{"formula": "SnZnO₃", "sg": "C2/m, #12", "case": "(100) slab, 12.6 Å thick film", "xc": "HSE06@PBE", "theoretical band gap [eV]": 2.2, "experiment": "bulk SnZnO3 (R-3): band gap = 3.7 eV (powder, optical absorption)"}